First-principles data

crystal; space group; case; method; remark; result; experiment
AgSc2AsSe2; I-4m2; +3% uniaxial strain along [100]; DFT (r2SCAN); -; computed electronic band gap 1.28 eV; -
β-PtI2; -; -; DFT (r2SCAN); -; directionally averaged long-wavelength refractive index 2.722; -
1T-NbSe2; P-3m1; at 2 GPa; r²SCAN+D3(BJ); -; "average DOS within approximately ±0.2 eV of the Fermi level 0.563 states/eV per atom; average Fermi velocity 4.861 10⁵ m/s"; -
Pt2Si; Fm-3m; -; PET-OMat-S (machine-learned potential); -; heat of formation -0.71 eV/atom; Pt2Si (I4/mmm): formation enthalpy -190 kJ/mol (298.15 K, calorimetry)
Sr2CuInO3Se; P4/nmm; -; hybrid DFT (HSE06); without LO-TO splitting; highest-frequency Γ mode without LO–TO splitting 624 cm-1; -
Ru3Al; Fm-3m; -; TM; -; volume per atom 13.7 A^3/atom; -
Sr3CdIn6O12Te; R3m; -; hybrid DFT (HSE06); doubtful: it includes the strain energy of another functional's geometry; mixing enthalpy with respect to I-43m Sr4In6O12Te and I-43m Cd4In6O12Te -0.047 meV per atom; -
In7SnPb; P312; -; DFT (LDA); -; volume per atom 25.4 A^3/atom; -